| compound | space group | case | theory | remark | V/N [A^3/atom] | experiment |
|---|---|---|---|---|---|---|
| Co1 Ge1 Ir1 Ti1 | I-4m2, #119 | uniaxially strained by +1% along [001] | PET-OMat-S (machine-learned potential) | - | 13.6 | - |
| Cu1 Mg1 Sc1 Zn1 | F-43m, #216 | - | SevenNet-l3i5 (machine-learned potential) | - | 17.0 | - |
| KTl2TaO4 | Cm | -1.5% biaxial strain in the (001) plane | DFT-PBEsol | - | 20.5 | - |
| Hg1 Mn2 Y1 | R3m, #160 | - | BEEF-vdW | doubtful | 20.6 | - |
| F6 Mg1 Sn1 | Fm-3m, #225 | - | DFT-HSE06 | - | 15.4 | - |
| CdSe | R3m | - | SCAN+rVV10 | - | 28.4 | CdSe (P63mc): volume = 28.05 Å³/atom (diffraction) |
| C2 Hf3 N1 | P-3m1, #164 | - | r²SCAN+SOC | - | 12.2 | - |
| Au2 Si2 Y1 | I4/mmm, #139 | - | PET-OMat-S (machine-learned potential) | - | 18.7 | - |
| zinc-blende BeSe | F-43m | at 10 GPa | GFN1-xTB (tight binding) | - | 15.5 | - |
| ordered Ga0.5Al0.5N | P-4m2, #115 | pressure: 2.5 GPa | SG4 | - | 10.7 | - |
| Sc3Pb | Pm-3m | - | HISS | - | 23.8 | - |
| As1 Ge1 La2 Pd2 | P-6m2, #187 | pressure: 4 GPa | DFT-r2SCAN | - | 21.9 | - |
| ordered BeSe0.5Te0.5 | P-4m2, #115 | - | DFT-r2SCAN | - | 19.9 | - |
| BaCu2GeSe4 | I222 | -0.75% biaxial strain in the (001) plane | DFT-r2SCAN | - | 25.9 | - |
| Ge1 Si1 V1 | P3212, #153 | - | DFT-PBEsol | - | 13.3 | - |
| La1 Sn2 | I41/amd, #141 | - | r²SCAN+rVV10 | - | 30.5 | - |
| P2 Si1 Zn1 | P-4m2, #115 | - | PET-MAD-S 1.6 (machine-learned potential) | - | 18.9 | - |
| Ca1 Mg3 | Pm-3m, #221 | - | DFT-PBEsol | - | 26.4 | - |
| Hf2Si | I4/mcm | - | OFR2 | - | 18.2 | - |
| ordered Ga0.5Al0.5BP2 | Pm, #6 | - | PET-OMat-S (machine-learned potential) | - | 16.1 | - |
| Mg1 O2 Sr1 | P4/nmm, #129 | - | DFT-PBEsol | - | 13.6 | - |
| Br6 Ca1 In2 Pb1 | R3, #146 | uniaxially strained by +1.5% along [0001] | DFT-r2SCAN | - | 37.2 | - |
| Mg5ZnS2Te4 | P3m1 | +1.2% biaxial strain in the (0001) plane | PET-MAD-S 1.6 (machine-learned potential) | - | 29.3 | - |
| Hf1 Na2 O6 W1 | R-3, #148 | - | DFT (LDA) | - | 11.6 | - |
| K1 O8 | I4mm, #107 | - | DFT-PBEsol | - | 15.3 | - |
| Cu2GaAlO4 | I-4 | - | HSE12 | - | 11.4 | - |
| C1 Cr2 N1 Ti2 | Imma, #74 | - | DFT-HSE06 | - | 10.3 | - |
| B4 Co2 La1 Ru2 Y1 | C222, #21 | - | DFT-PBEsol | - | 13.5 | - |
| C1 Si1 | Pnnm, #58 | pressure: 6 GPa | DFT (LDA) | - | 10.4 | C1 Si1 (R3m) at ambient pressure: volume = 10.35 Å³/atom (diffraction) |
| VCu | P4/nmm | at 16 GPa | r²SCAN-L | - | 11.7 | - |
| Cu1 Ge1 Ti2 | P4/mmm, #123 | (001) biaxial strain, ε = -0.5% | optB88-vdW | - | 14.8 | - |
| ordered LiIn0.5Ga0.5Se2 | I-4, #82 | pressure: 3 GPa | PBEsol+D3(BJ) | - | 22.1 | - |